Computed values

crystal	symmetry	system	method	result	lab value
Ag3Co3Sn2	R-3m	-	PET-OMat-S (machine-learned potential)	volume 16.1 Å³ per atom	-
ZnCdSSe	Cm	+3% biaxial strain in the (010) plane, other dimensions held	DFT (PBE)	calculated band gap 0.70 eV	Cd0.5Zn0.5S0.5Se0.5 (wurtzite, P63mc): band gap = 2.43 eV (film, 300 K, optical transmission)
pyrite-type stannic oxide	-	+1% biaxial strain in the (111) plane	rigid-ion Morse (force field)	energy relative to the unstrained cell 2.857 meV/atom; mean in-plane stress, positive in tension 4.048 GPa	-
ScAgCs2Cl6	P4/mmm	-	SevenNet-0+D3(BJ) (machine-learned potential)	volume 29.1 Å³ per atom	-
Mg2Ge2N3Cl3	R3	-	r2SCAN meta-GGA	energy of formation -0.79 eV per atom	-
In4ZnGeN6	Cm	-	SevenNet-0 (machine-learned potential)	volume 14.6 Å³ per atom	-
CoRh	P6_3/mmc	-	PW91	net moment 1.10 μB per atom	-
InCu2ScO4	P-3m1	-2% uniaxial strain along [1-100]	HSE06 hybrid DFT	calculated smallest direct gap 2.895 eV	-
PtNi3GeSi3	Pm	-	DFT (PBEsol)	density of states within about 0.2 eV of the Fermi level 0.313 states/eV per atom	-
rocksalt mercuric sulfide	Fm-3m	-	r2SCAN meta-GGA	bulk modulus 77 GPa	HgS (α (cinnabar), P3121): bulk modulus = 19.4 GPa (298 K)
Fe2Co3Pt	Cmmm	-3% uniaxial strain along [001], other dimensions held	DFT (PBEsol)	mean distance to the nearest neighbour 2.386 Å; shortest distance from Pt to its first shell of neighbours 2.462 Å; longest distance from Pt to its first shell of neighbours 2.853 Å	-
SnPb2Se2Te	Immm	-	MACE-MPA-0 (machine-learned potential)	bulk modulus 41 GPa	-